CuPS3 [C2/m] by DFT (r2SCAN) => calculated band gap 0.85 eV [experiment: CuPS3 (P42/mnm): band gap = 2.2 eV (298 K, UV-vis diffuse reflectance)]